Simulation summary

Compound & Space group & Case & Theory & Remark & Maximum site-projected spin moment [Bohr magnetons] & experiment \\
\hline
CrPO4 & Cmcm & at 15 GPa & DFT (r2SCAN) & doubtful: two programs disagree under PBEsol & 2.841 & CrPO4 (Cmcm) at ambient pressure: ordered moment 2.55 μB (for Cr, 5 K, powder neutron diffraction) \\